First-principles data

cubic NbAlBa2O6 in Fm-3m, #225; PBEsol; static permittivity 26
Li2MgZnSb2 in P-4m2; PBEsol (remark: doubtful); static permittivity 18
beta-NaFeO2-type MgSiN2, (001) biaxial strain, ε = +1.6%; PBEsol; static permittivity 9; vs experimental value: unstrained MgSiN2 (Pna21): static permittivity 9.5 (powder)
rhombohedral ZnSiO3 in R3c, #161; PBEsol; static permittivity 24
Cs2Na2ZrS3Se in P1; PBEsol; static permittivity 6
orthorhombic Mg3HgSe4 in Amm2, #38; LDA (remark: doubtful); static permittivity 10
Ba6MgZnO8 in R32; r2SCAN+D4; static permittivity 25
scheelite-type ZrSiO4; PBEsol; static permittivity 16; vs experimental value: ZrSiO4 (zircon, I41/amd): static permittivity 12 (ceramic, approximate value)
MgAl2GeN4 in I-42m; N12; static permittivity 9
rhombohedral TlK2AsBr6 in R3, #146, lattice fixed to that of K2TlAsCl6; PBEsol (remark: doubtful); static permittivity 16
Na2LaBiTeS3 in Pm, -0.5% uniaxial strain along [001]; PBEsol; static permittivity 25
cubic PbSrF6 in Fm-3m, #225, lattice fixed to that of SrThF6; r2SCAN; static permittivity 6